DFT results

r2SCAN meta-GGA run on Fe3Cr8S16 in C2/m finished: formation energy = -0.90 eV/atom
r2SCAN meta-GGA run on SnGaBa in I4_1md finished: formation energy = -0.61 eV/atom
optB88-vdW run on As2Se2S in Cmc2_1 finished: formation energy = -0.11 eV/atom
r2SCAN+rVV10 run on GaNaBr2Cl2 in Cmcm finished: formation energy = -1.43 eV/atom
r2SCAN+rVV10 run on CsPb2CoO6 in P-31m finished: formation energy = -1.26 eV/atom
r2SCAN meta-GGA run on GaZn2Ba2Ge in Pmmn finished: formation energy = -0.48 eV/atom
r2SCAN+D4 run on chlorine perchlorate in P2_1 finished: formation energy = 0.15 eV/atom
r2SCAN+U run on CrKF4 in Cmcm finished: formation energy = -3.11 eV/atom
r2SCAN meta-GGA run on Lu2Ge2O7 in C2/m finished: formation energy = -2.81 eV/atom
r2SCAN meta-GGA run on Na3AgBi2O6 in C2 finished: formation energy = -1.28 eV/atom
r2SCAN+rVV10 run on PdNa2I4 in P2_1/m, NM calculation finished: formation energy = -0.86 eV/atom
r2SCAN meta-GGA run on GaLi2 in Cmcm finished: formation energy = -0.32 eV/atom [experiment: formation enthalpy = -73.8 kJ/mol (by direct reaction calorimetry)]
r2SCAN meta-GGA run on TcMg2O4 in Imma finished: formation energy = -2.40 eV/atom
HSE06 hybrid DFT run on Ba2PbHfO6 in R32 finished: formation energy = -2.57 eV/atom
r2SCAN+rVV10 run on ReBr2Cl2 in Fdd2 finished: formation energy = -0.60 eV/atom
r2SCAN+rVV10 run on KRbCl in R3m finished: formation energy = -1.46 eV/atom
r2SCAN+D4 run on CuYSeS in P2_1/c finished: formation energy = -1.54 eV/atom
r2SCAN meta-GGA run on CrPtCo3CuS8 in Cm finished: formation energy = -0.61 eV/atom
r2SCAN meta-GGA run on In5Ni9Ti3Hf2 in C2 finished: formation energy = -0.37 eV/atom
r2SCAN meta-GGA run on WReNi2Ir2 in P21/m finished: formation energy = -0.18 eV/atom
DFT (PBE) run on GdCsSe2 in R-3m finished: formation energy = -1.74 eV/atom
HSEsol run on GaBS3 in P6_1 finished: formation energy = -0.60 eV/atom
r2SCAN meta-GGA run on dilithium iron disulfide in P3m1 finished: formation energy = -1.06 eV/atom
r2SCAN+D4 run on Mo2Pa2O11 in R-3m finished: formation energy = -2.90 eV/atom
r2SCAN+rVV10 run on ThRb2I6 in Fm-3m finished: formation energy = -1.55 eV/atom
r2SCAN meta-GGA run on MnTh3Sb4N2 in P4mm finished: formation energy = -1.16 eV/atom
DFT (PBE) run on Ir4BaP12 in Im-3 finished: formation energy = -0.67 eV/atom
r2SCAN meta-GGA run on OsNaO3 in R-3c finished: formation energy = -1.43 eV/atom
DFT (PBE) run on magnesium tellurite in P6_3mc finished: formation energy = -1.71 eV/atom
r2SCANh run on argentic fluoride in Cmce finished: formation energy = -1.33 eV/atom [experiment: AgF2 (Pbca): formation enthalpy = -1.24 eV/atom (298 K)]
HSE06 hybrid DFT run on CsYS2O8 in P-3 finished: formation energy = -2.21 eV/atom
PBE+D3 run on Ga(BH4)Cl2 in P21/m finished: formation energy = -0.39 eV/atom